hexagonal RuIr in P6̄m2, Fe at the Ru position, 12.5% Fe substitution
functional: GGA-PBEsol
lattice parameter along the a axis: 2.703 Å
lattice parameter c: 4.295 Å
doped-site bond distance d_avg, averaged over the 12 nearest neighbours: 2.671 Å
change in cell volume per atom: -0.890 %

GeSb2Te4, neutral Te vacancy (next to 3 Ge and 3 Sb) in a sheet, 28-atom cell
functional: WC
remark: doubtful
EA: 4.04 eV

rhombohedral BiSb₇ in R3m, neutral missing Sb atom (site 1 of 3), in the antimony-rich limit, using a cell of 32 atoms
functional: PET-MAD-S 1.6 (machine-learned potential)
E_f: 1.52 eV

orthorhombic WIrO₄(100) in Cmmm, film 13.2 angstroms in thickness
functional: BLYP
work function φ: 5.38 eV

zinc-blende InP(110) in F4̄3m, film 4.2 angstroms in thickness
functional: DFT-LDA
IP: 5.49 eV
expt.: ionisation energy = 5.85 eV ((110) face, photoemission)

tetragonal Fe₃Co₂Ni in P4/mmm, Cu at the Ni position, 1 out of 4
functional: GGA-PBE
lattice parameter along the a axis: 2.882 Å
lattice parameter c: 8.354 Å
doped-site bond distance d_avg, averaged over the 8 nearest neighbours: 2.487 Å
change in cell volume per atom: 0.330 %

orthorhombic FeCoNi₂B₂(110) in Fmm2, film 7.2 angstroms in thickness
functional: GGA-PBEsol
density of states N(E) averaged over approximately E_F ± 0.2 eV: 0.904 states/eV per atom
spin polarisation in the vicinity of the Fermi level: -45.19 %
largest atomic spin magnetic moment: 2.546 μB

trigonal Pb₃S₂Se in P3̄m1
functional: HSE06@PBE
computed largest spacing between adjacent energy levels near the Fermi level: 0.585 eV
computed energy separation between the highest filled and lowest empty states: 0.585 eV

RbLaS2 in R-3m
functional: GGA-PBEsol
lattice parameter along the a axis: 4.266 Å
lattice parameter c: 22.62 Å
density ρ: 4.032 g/cm^3
average nearest-neighbour interatomic distance: 3.001 Å
minimum distance between any two atoms: 2.886 Å
expt.: a = 4.292, c = 22.89 Å (Guinier powder diffraction)

rhombohedral Li₂TaNbO₆ in R3̄
functional: GGA-PBEsol
computed direct gap E_g,dir: 2.992 eV

tetragonal LiCoAs(001) in P4/nmm, film 18.2 angstroms in thickness
functional: PET-OMat-S (machine-learned potential)
surface energy γ: 0.29 J/m^2

In in Im-3m, (110) surface, 7.9 Å film
functional: DFT-LDA
surface energy γ: 0.46 J/m^2
expt.: In (I4/mmm): mean surface energy = 0.6 J/m²